Computed values

Formula, Space group, Theory, Remark, Result, measured
scheelite HfGeO4, -, HSE06, -, "theoretical smallest direct band-gap energy Eg,dir 6.40 eV; mass density 8.46 g/cc; decomposition energy ΔEd (compound minus competing phases) -17 meV atom⁻¹", -
ordered Mg0.5Cd0.5SiP2, I-42m, HSE06, -, "theoretical smallest direct band-gap energy Eg,dir 1.44 eV", -
ZnGa2SiN4, I-42m, HSE06, -, "theoretical smallest direct band-gap energy Eg,dir 3.94 eV; theoretical energy gap including spin-orbit interaction 3.94 eV", -
SrMgP2O7, P21/c, HSE06, -, "theoretical smallest direct band-gap energy Eg,dir 7.39 eV", -
BaBi4O9, P2/c, HSE06, -, "theoretical smallest direct band-gap energy Eg,dir 1.96 eV; theoretical energy gap including spin-orbit interaction 1.89 eV", -
MgAl2GeN4, Pmn21, HSE06, -, "theoretical smallest direct band-gap energy Eg,dir 4.88 eV; theoretical energy gap including spin-orbit interaction 4.87 eV", -
BaZrO3, I4/mcm, HSE06, -, "theoretical smallest direct band-gap energy Eg,dir 4.73 eV; theoretical energy gap including spin-orbit interaction 4.70 eV; mass density 6.23 g/cc; decomposition energy ΔEd (compound minus competing phases) -48 meV atom⁻¹", "BaZrO3 (Pm-3m): density 6.26 g/cm³ (pycnometry); BaZrO3 (cubic perovskite, Pm-3m): smallest direct gap 4.89 eV (UV-visible transmittance), band gap 5.3 eV"
Tl2CuNbS4, C2/c, HSE06, -, "theoretical smallest direct band-gap energy Eg,dir 2.77 eV; theoretical energy gap including spin-orbit interaction 2.47 eV", -
CuZn2GaTe4, I-4, HSE06, -, "theoretical smallest direct band-gap energy Eg,dir 1.54 eV; theoretical energy gap including spin-orbit interaction 1.28 eV", -
Cd2TiO4, Fd-3m, HSE06, -, "theoretical smallest direct band-gap energy Eg,dir 3.93 eV; theoretical energy gap including spin-orbit interaction 3.92 eV", -
Cs2MgCl4, I4/mmm, HSE06, -, "theoretical smallest direct band-gap energy Eg,dir 6.39 eV", -
KSmS2, R-3m, HSE06, 4f levels left out, "theoretical smallest direct band-gap energy Eg,dir 3.75 eV; theoretical energy gap including spin-orbit interaction 3.09 eV", -
Ag2HgS2, C2/m, HSE06, -, "theoretical smallest direct band-gap energy Eg,dir 2.27 eV; theoretical energy gap including spin-orbit interaction 1.69 eV", -
InGaSeS, P-3m1, HSE06, -, "theoretical smallest direct band-gap energy Eg,dir 1.56 eV", -
ordered Ta0.5Nb0.5ON, C2/m, HSE06, -, "theoretical smallest direct band-gap energy Eg,dir 3.14 eV; theoretical energy gap including spin-orbit interaction 3.05 eV", -
AlRuO4, P21/c, HSE06, -, "theoretical smallest direct band-gap energy Eg,dir 1.84 eV; theoretical energy gap including spin-orbit interaction 1.76 eV", -